{"compound": "Pb2AsI", "space_group": "R3m", "system": "on the lattice of Ca2AsI", "method": "HSE06 hybrid DFT", "calculated E_gap [eV]": 0.00}
{"compound": "ZnNb2B6", "space_group": "P6/mmm", "method": "BEEF-vdW", "near-Fermi-level density of states (DOS, window half-width ≈ 0.2 eV) [states/eV per atom]": 0.200}
{"compound": "In3PAsSb", "space_group": "Imm2", "method": "DFT (PBEsol)", "bulk modulus B [GPa]": 54}
{"compound": "cubic Nb3Rh", "space_group": "Fm-3m, No. 225", "method": "vdW-DF3-opt1", "remark": "doubtful", "mean Fermi speed [10⁵ m/s]": 3.460}
{"compound": "orthorhombic WO3", "space_group": "Pbcn, No. 60", "system": "-0.5% uniaxial strain along [100]", "method": "CHGNet 0.3.0 (machine-learned potential)", "remark": "without LO-TO splitting", "highest Γ-point phonon frequency [cm⁻¹]": 1046}
{"compound": "Sr3ZnMg3Si2", "space_group": "P-62m", "method": "MACE-MPA-0 (machine-learned potential)", "V/N [A^3/atom]": 26.0}
{"compound": "monoclinic Ba2Cu2STeSe", "space_group": "Cm, No. 8", "method": "HSE06 hybrid DFT", "V/N [A^3/atom]": 26.4}
{"compound": "orthorhombic Al2S2Se", "space_group": "Imm2, No. 44", "method": "M06-SX", "calculated E_gap [eV]": 2.38}
{"compound": "monoclinic ZrTiSi4", "space_group": "C2/m, No. 12", "method": "DFT-LDA", "calculated E_gap [eV]": 0.00}
{"compound": "rhombohedral Cs3Au3P2", "space_group": "R-3m, No. 166", "system": "+0.75% uniaxial strain along [11-20]", "method": "r2SCAN meta-GGA", "V/N [A^3/atom]": 32.7}
{"compound": "rhombohedral Sr3Sc4O9", "space_group": "R-3m, No. 166", "method": "DFT (PBEsol)", "mh* (harmonic average over directions) [m0]": 1.245, "Voigt–Reuss–Hill shear modulus [GPa]": 61.73, "E_VRH [GPa]": 159.6, "elastic constant C11 [GPa]": 230.1, "elastic constant C12 [GPa]": 79.08, "elastic constant C13 [GPa]": 62.00}
{"compound": "fluorite CaF2", "system": "+2.25% shear strain between [110] and [001]", "method": "DD-r2SCANH", "calculated min. direct gap [eV]": 13.02, "experiment": "unstrained CaF2 (Fm-3m): smallest direct gap = 12.1 eV (far-UV reflectance)"}